Calculations on B2NP (P-4m2) (ε_biax = +2.4% in the (001) plane) with rev-vdW-DF2 yield an orientationally averaged effective hole mass (harmonic average) of 0.311 m_e.

Calculations on Cu3Ag (Cmmm) with PBEsol yield a V/N of 12.8 Å^3/atom.

Calculations on InSiTe2S (C2) with BEEF-vdW (remark: doubtful) yield an electron band mass of 0.14 m_e.

With PBEsol, we obtain for spinel ZnGa2O4 (Fd-3m) (-1% uniaxial strain along [111]) a static ε_r of 11.1. In the lab, unstrained ZnGa2O4 (Fd-3m) shows a static permittivity of 10.5 (microwave Hakki-Coleman resonator).

Calculations on RbCdYBr6 (P312) with r2SCAN+D3(BJ)-ATM (remark: doubtful) yield an orientationally averaged effective hole mass (harmonic average) of 3.236 m_e.

With HSE06+BSE, we obtain for LT-zirconium molybdate a binding energy E_b of the lowest-energy direct exciton of 1.286 eV, an E_X (lowest bright state) of 3.603 eV and a refractive index at λ = 589 nm from the Bethe–Salpeter equation of 2.059.

Calculations on ilmenite-type calcium tin oxide (uniaxial strain ε = -2% along [11-20]) with rigid-ion Morse (force field) yield an energy relative to the unstrained structure of 2.944 meV/atom and a uniaxial stress (+ tensile, − compressive) of -3.463 GPa.

Calculations on NbPd4 (I4/m) (ε_biax = -1% in the (001) plane) with HSE06 (remark: without LO-TO splitting) yield a highest phonon wavenumber at q = 0 (without LO–TO splitting) of 206 1/cm.